Computed values

formula  symmetry  system  method  result  experimental value
AgO  P42/mmc  -  r²SCAN  volume 14.5 Å3/atom  AgO (C2/c): volume 13.33 Å³/atom (diffraction)
TlHSe  Pm  -  r2SCAN+rVV10  hole eff. mass (directional harmonic avg.) 0.250 mₑ; modulus of rigidity (Hill average) 6.05 GPa; modulus of elasticity (Hill average) 16.55 GPa; νH 0.369  -
MoTi₂Cd  P4/mmm, tetragonal  -  GGA-PBEsol  D_calc 7.531 g/cm3; average distance from each atom to its closest neighbor 2.736 Å; a 3.218 Å; c-axis lattice parameter 6.475 Å; mean distance between the cadmium site and the 14 closest atoms 3.051 Å  -
TlK₂CsCl₄  P2/m, monoclinic  +0.8% biaxial strain in the (001) plane  HISS  volume 34.9 Å3/atom  -